MgZn4O5 (R3m)
functional: DFT (PBEsol)
electron effective mass m*: 0.17 m_0

trigonal ordered In0.5Ga0.5Sb (P3m1)
functional: DFT (PBEsol)
B0: 46 GPa

trigonal Mg3SnSi2N6 (P31m), biaxially strained by +2% in the (11-20) plane
functional: DFT (PBE)
c-axis lattice parameter: 5.478 Å
volumetric mass density: 3.727 g/cm3
⟨dNN⟩: 1.864 Å
shortest center-to-vertex distance in the Sn coordination polyhedron: 2.014 Å
largest Sn–ligand distance in the first coordination shell: 2.274 Å
out-of-plane strain normal to (11-20): -1.217 %

tetragonal Fe2IrPd (P4/mmm), biaxially strained by +1.6% in the (001) plane, cell otherwise fixed
functional: DFT (PBE)
calculated energy gap: 0.0 eV

orthorhombic Ru3PtPdNi (Pmm2), biaxially strained by -1% in the (001) plane
functional: DFT (PBE)
DOS within ~0.2 eV of EF: 1.465 states/eV per atom
energy difference ΔE with respect to the unstrained lattice: 3.455 meV atom⁻¹
mean biaxial stress (tension positive): -3.977 GPa

PtPdGeSi (P21/m), +1% biaxial strain in the (100) plane
functional: DFT (PBEsol)
mean atomic volume: 16 Å^3/atom

L12 Ag3In
functional: DFT (PBEsol)
mean atomic volume: 18 Å^3/atom
measured: volume 17.79 Å³/atom (diffraction)

rhombohedral NbW (R-3m)
functional: DFT (PBEsol)
mean atomic volume: 17 Å^3/atom

cubic LiMn3Co4O12 (Im-3)
functional: r2SCAN meta-GGA
net magnetic moment μ: 0.9 Bohr magnetons per atom

rhombohedral MnTi2SnO6 (R3)
functional: CHGNet 0.3.0 (machine-learned potential)
remark: without LO-TO splitting
maximum zone-center phonon frequency (no LO-TO splitting): 683 cm^-1

CdBr2, 2D form
functional: DFT-LDA
ionization energy: 7.4 eV

tetragonal Th2Ge (I4/mcm)
functional: DFT (PBEsol)
calculated energy gap: 0.0 eV

1T-SnSe2 (P-3m1)
functional: PBEsol+D3(BJ)
lowest Γ-point phonon frequency excluding acoustic modes (imaginary reported as negative): 134.0 cm^-1

cubic PbLi2Sn (Fm-3m)
functional: DFT (PBE)
lowest Γ-point phonon frequency excluding acoustic modes (imaginary reported as negative): -25.06 cm^-1

monoclinic ordered Ge0.25Si0.75O2 (C2), biaxially strained by -2.25% in the (001) plane
functional: DFT (PBEsol)
mean atomic volume: 14 Å^3/atom

bct Sn (I4/mmm)
functional: DFT (PBEsol)
B0: 56 GPa
measured: bulk modulus 56.65 GPa (body-centered tetragonal, high-pressure phase, extrapolated to zero pressure, diamond anvil XRD)